Cd2SSe (R3m), neutral S-on-Se antisite (site 2 of 2), 32-atom cell, from the pure elements by SCAN (remark: doubtful: it includes the strain energy of another functional's geometry) -> formation energy -0.2 eV
Fe2P-type Pd2Si, Ge atom occupying a Si lattice site (site 1 of 2), 5.56% Ge doping by GGA-PBEsol -> density of states within about 0.4 eV of the Fermi level 0.207 states/eV per atom
GeSiO4 (P2/c), (001) surface, 7.0 Å film by GGA-PBE -> ionization energy 7.2 eV
CdHgZn2S4 (Cm), (010) slab, film thickness 5.9 Å by GGA-PBE -> electron affinity 3.5 eV
Si (Ia-3), (001) surface, 6.7 Å film, hydrogen-capped by r²SCAN -> electron affinity 3.5 eV
CoCu (R-3m), (11-20) slab, film thickness 8.6 Å by GGA-PBEsol -> surface energy 2.3 J/m2
Ag2Tl2AsCl (Pmn2_1) by GGA-PBE -> volume 29 Å³/atom
TiTaAl2 (Pmmm) by r²SCAN -> density of states within about 0.2 eV of the Fermi level 0.543 states/eV per atom, mean Fermi velocity 4.648 10⁵ m/s
NaLiNb2O6 (R3), neutral Li-site vacancy, 40-atom cell, μi = μi(pure element) by RPBE (remark: doubtful: it includes the strain energy of another functional's geometry) -> formation energy 4.7 eV
ordered Zr0.5Ti0.5N (P-6m2) by PET-OMat-S (machine-learned potential) -> volume 11 Å³/atom
Nb4C4N (Cm) by LDA (remark: doubtful: it includes the strain energy of another functional's geometry) -> formation energy -0.3 eV/atom
2H-SiC (P63mc), P substituting for C, 1 in 18 by PET-OMat-S (machine-learned potential) -> substitution energy 1.6 eV
PtPdSi (I-4m2), Ag substituting for Pd, 1 in 8 by revTPSS (remark: doubtful: it includes the strain energy of another functional's geometry) -> substitution energy 1.7 eV
L12 Cu3Pt by LDA (remark: doubtful: it includes the strain energy of another functional's geometry) -> formation energy -0.1 eV/atom; vs experiment: formation enthalpy = -43.2 kJ/mol
Co3Fe (Pm-3m) by GGA-PBEsol -> lattice constant a 3.492 Å, density 9.070 g/cm³, mean distance to the nearest neighbour 2.469 Å, shortest distance between two atoms 2.469 Å
rock salt TiN (Fm-3m), (001) slab, film thickness 4.2 Å by GGA-PBEsol -> density of states within about 0.2 eV of the Fermi level 0.537 states/eV per atom
InGa2As3 (P3m1), (11-20) slab, film thickness 6.3 Å by WC (remark: doubtful: it includes the strain energy of another functional's geometry) -> surface energy 0.6 J/m2
ordered Hf0.5Ti0.5O2 (Cm), neutral O-site vacancy (next to 3 Ti), 36-atom cell, μi = μi(pure element) by SevenNet-0+D3(BJ) (machine-learned potential) -> formation energy 4.8 eV
In6Te3Se2S (Cm) by PBE+D3(BJ) -> formation energy -0.4 eV/atom
Ti3Sn2Sb2 (C2/m), (001) surface, 10.7 Å film by GGA-PBEsol -> work function 4.5 eV
ordered GaSe0.25S0.75 (P3m1) by PBE+D3(BJ) -> lattice constant a 3.652 Å, lattice constant c 15.59 Å
WP2 (C2/m), (100) surface, 14.8 Å film by GGA-PBEsol -> mean distance to the nearest neighbour 2.396 Å, distance between the film's outermost nuclei 13.08 Å, shortest distance between two atoms 2.200 Å
NbMoAs4 (C2/m), (100) slab, film thickness 12.6 Å by GGA-PBE -> density of states within about 0.2 eV of the Fermi level 0.447 states/eV per atom
Mo2WFe3Ge2 (Pmm2) by GGA-PBE -> net magnetic moment 0.8 μB/atom